Compound, Space group, Case, observed, Theory, Remark, Result
cadmium telluride, -, biaxially strained by -0.75% in the (001) plane, -, PET-OMAD-S (machine-learned potential), -, lowest optical-branch frequency at the BZ center (negative for an imaginary mode) 144.3 cm^-1
Hf2Ti2VN5, "Imm2, no. 44", -, -, vdW-DF, -, DOS near EF (about ±0.2 eV) 0.487 states/eV per atom; degree of spin polarisation around EF 14.52 %
gallium phosphide, "P6_3/mmc, no. 194", -, -, DFT (LDA), -, DOS near EF (about ±0.2 eV) 0.358 states/eV per atom; total energy per atom referenced to the zinc-blende (B3) structure 395.8 meV/atom
TiSiC2, P3m1, -, -, DFT (r2SCAN), -, direction-averaged hole mass mh (harmonic mean) 0.722 m0
Au, Im-3m, -, -, DFT-PBEsol, doubtful, DOS near EF (about ±0.2 eV) 0.280 states/eV per atom; mean carrier speed at the Fermi energy 14.22 10⁵ m/s
CoPd2Ni, "Cm, no. 8", -, -, EAM (force field), -, lowest optical-branch frequency at the BZ center (negative for an imaginary mode) 94.86 cm^-1
ordered InP0.2As0.8, "I-4m2, no. 119", "+3% strain along the [110] axis, no transverse cell relaxation", -, DFT (r2SCAN), doubtful: the gap is so narrow that the bands may be crossed or inverted, theoretical band gap 0.03 eV
CuPt-ordered GaP0.5As0.5, -, -, -, DFT-PBEsol, without LO-TO splitting, highest phonon wavenumber at q = 0 (without LO–TO splitting) 350 cm^-1
ordered CaTe0.75Se0.25, "Pm-3m, no. 221", -, -, DFT-PBEsol, -, volume per atom 29.9 Å³ per atom
ZrAs, Fm-3m, +1.5% biaxial strain in the (001) plane, unstrained ZrAs (P63/mmc): volume = 20.16 Å³/atom (diffraction), PET-OMAD-S (machine-learned potential), -, volume per atom 20.2 Å³ per atom
indium monosulfide, "Pnnm, no. 58", starting from the P21/c structure, "smallest direct gap = 2.45 eV (single crystal, 290 K, electroreflectance)", HSE06@PBE, -, theoretical minimum direct energy gap 2.444 eV
In2Ga2SeTe3, Fmm2, -, -, DFT-PBEsol, -, ΔHf -0.31 eV/atom